Calculated properties

Within B3PW91, GeSbSe (C2/m) is found to have a calculated E<sub>g</sub> of 1.00 eV.
As measured, unstrained Bi2O3 (α, monoclinic, P21/c) has a band gap of 2.85 eV. Within HSE12, ε-Bi<sub>2</sub>O<sub>3</sub> (Pccn) (-3.6% biaxial strain in (001), no Poisson relaxation) is found to have a calculated E<sub>g</sub> of 3.26 eV.
Within hybrid DFT (HSE06), La<sub>4</sub>O<sub>3</sub> (I4/mmm) ((001) biaxial strain, ε = -1%) is found to have a calculated E<sub>g</sub> of 0.00 eV.
Ta<sub>5</sub>Rh (Cmmm) (uniaxial [100] strain of +2%) was studied in r²SCAN+D3(BJ)-ATM, where its calculated E<sub>g</sub> equals 0.00 eV.
Experiment gives Ca3WO6 (P21/c) a band gap of 3.6 eV (powder, diffuse reflectance). double perovskite Ca<sub>3</sub>WO<sub>6</sub> was studied in hybrid DFT (HSE06), where its calculated E<sub>g</sub> equals 4.72 eV.
CrMn<sub>2</sub>Ir (Fm-3m) was studied in LDA (VWN) (remark: doubtful), where its calculated E<sub>g</sub> equals 0.00 eV.
Sc<sub>5</sub>IrIn<sub>4</sub> (P4/mmm) (+1% biaxial strain in (001), no Poisson relaxation) was studied in DFT (r2SCAN), where its calculated E<sub>g</sub> equals 0.00 eV.
Pb2ScTaO6 (P4/mmm) was studied in PBEsol0, where its calculated E<sub>g</sub> equals 3.81 eV.
Within BLYP, GaB4As3PSb (P1) is found to have a calculated E<sub>g</sub> of 1.22 eV.
Experimentally, unstrained AgGaSe2 (I-42d) has a band gap of 1.79 eV. chalcopyrite AgGaSe<sub>2</sub> (+2.25% [001]/[110] shear strain) was studied in WC, where its calculated E<sub>g</sub> equals 0.40 eV.
Within hybrid DFT (HSE06), Ti<sub>4</sub>CoSe<sub>8</sub> (C2/m) is found to have a calculated E<sub>g</sub> of 0.00 eV.
Within hybrid DFT (HSE06), Rb<sub>2</sub>Na<sub>2</sub>Cu<sub>2</sub>SbP (Pm) is found to have a calculated E<sub>g</sub> of 0.89 eV.
Ba<sub>3</sub>ZrHf<sub>2</sub>O<sub>9</sub> (P4/mmm) (under an applied pressure of 3 GPa) was studied in optB88-vdW, where its calculated E<sub>g</sub> equals 3.36 eV.
Within DFT-LDA, C<sub>10</sub>H<sub>10</sub>Br<sub>4</sub>N<sub>2</sub>Zn (P2<sub>1</sub>/c) is found to have a calculated E<sub>g</sub> of 1.65 eV.
YSc<sub>2</sub>GaN<sub>4</sub> (Pmmm) was studied in hybrid DFT (HSE06), where its calculated E<sub>g</sub> equals 1.61 eV.
Experiment gives unstrained MgWO4 (wolframite, P2/c) a band gap of 4.06 eV (direct, optical absorption). monoclinic MgWO<sub>4</sub> (uniaxial [010] strain of -1%) was studied in DFT (PBEsol), where its calculated E<sub>g</sub> equals 3.35 eV.